Task: estimate the PBEsol0 result for the Se$_\text{O}$ defect in trigonal silver fulminate (AgNCO) in R$\bar{3}$, #148 (1 of 6 replaced).
Answer: calculated max. energy gap near E$_F$ 3.830 eV and calculated energy gap between occupied and unoccupied states 3.830 eV

Task: estimate the HSE06 hybrid DFT result for the Pd$_\text{Ge}$ defect in Zr$_3$GeO$_8$ in I$\bar{4}$2m, #121 (1 of 4 replaced).
Answer: calculated max. energy gap near E$_F$ 3.075 eV and calculated energy gap between occupied and unoccupied states 3.075 eV

Q: What does DFT-LDA give for the Pt$_\text{Si}$ defect in stishovite (SiO$_2$) in P4$_2$/mnm, #136 (1 of 16 replaced)?
A: The calculated max. energy gap near E$_F$ is 2.998 eV and the calculated energy gap between occupied and unoccupied states is 2.998 eV.
Experimentally, undoped SiO2 (P42/mnm) has an optical gap of 8.75 eV (single crystal, 290 K, optical absorption threshold).

Q: What does r2SCAN meta-GGA give for the Vac$_\text{K}^{0}$ defect (site 2 of 2) in K$_3$Ta$_2$FeO$_9$ in P$\bar{3}$m1, #164 (30-atom supercell)?
A: The calculated max. energy gap near E$_F$ is 0.261 eV.

Task: estimate the HSE06 hybrid DFT result for the Sr$_\text{Ga}^{0}$ defect in SrCaGa$_4$O$_8$ in Imm2, #44 (28-atom supercell).
Answer: calculated max. energy gap near E$_F$ 2.897 eV, calculated energy gap between occupied and unoccupied states 1.602 eV, M$_{tot}$ per cell 1 Bohr magnetons and max. atomic spin moment m$_s$ 0.763 Bohr magnetons

Q: What does HSE06 hybrid DFT give for the Sb$_\text{Ag}$ defect in 2H-AgAlO$_2$ (1 of 8 replaced)?
A: The calculated max. energy gap near E$_F$ is 1.193 eV and the calculated energy gap between occupied and unoccupied states is 0.000 eV.
Experimentally, undoped AgAlO2 (β, cristobalite type) has a band gap of 2.95 eV.

Q: What does TPSSh give for Ca3MgO4 in Cmmm?
A: The calculated max. energy gap near E$_F$ is 4.967 eV and the calculated energy gap between occupied and unoccupied states is 4.967 eV.

Task: estimate the r2SCAN meta-GGA result for a 2D sheet of Mn$_2$NiO$_8$.
Answer: calculated max. energy gap near E$_F$ 1.208 eV and calculated energy gap between occupied and unoccupied states 1.208 eV

Task: estimate the HSE06 hybrid DFT result for LaCuHf$_2$N$_4$ in Cmcm, #63.
Answer: calculated max. energy gap near E$_F$ 1.012 eV and calculated energy gap between occupied and unoccupied states 1.012 eV

Q: What does HSE06 hybrid DFT give for a neutral Te vacancy (site 3 of 3) in MgCd2Te3 in P21 (24-atom cell)?
A: The calculated max. energy gap near E$_F$ is 1.894 eV and the calculated energy gap between occupied and unoccupied states is 1.894 eV.

Q: What does HISS give for Pb4S3Se in Pmm2?
A: The calculated max. energy gap near E$_F$ is 1.065 eV and the calculated energy gap between occupied and unoccupied states is 1.065 eV.

Q: What does TASK give for the Zr$_\text{Hf}^{0}$ defect (next to 6 Se) in Hf$_2$Zr$_2$S$_3$Se$_5$ in P1, #1 (24-atom supercell)?
A: The calculated max. energy gap near E$_F$ is 1.045 eV and the calculated energy gap between occupied and unoccupied states is 1.045 eV.

Task: estimate the HSE06 hybrid DFT result for the Ca$_\text{Pt}^{0}$ defect in CaNiPt$_3$O$_8$ in R$\bar{3}$m, #166 (26-atom supercell).
Answer: calculated max. energy gap near E$_F$ 0.961 eV, calculated energy gap between occupied and unoccupied states 0.415 eV, M$_{tot}$ per cell 4 Bohr magnetons and max. atomic spin moment m$_s$ 1.764 Bohr magnetons

Q: What does HSE06 hybrid DFT give for the Vac$_\text{Cu}^{0}$ defect in CaCu$_3$Sn$_4$O$_{12}$ in Im$\bar{3}$, #204 (40-atom supercell) (remark: doubtful)?
A: The calculated max. energy gap near E$_F$ is 1.544 eV.

Q: What does HSE06 hybrid DFT give for Ga$_7$As$_6$Sb in Imm2, #44?
A: The calculated max. energy gap near E$_F$ is 0.910 eV and the calculated energy gap between occupied and unoccupied states is 0.910 eV.

Q: What does r²SCAN+D3(BJ) give for BiInO$_3$ in Pnma, #62?
A: The calculated max. energy gap near E$_F$ is 3.049 eV and the calculated energy gap between occupied and unoccupied states is 3.049 eV.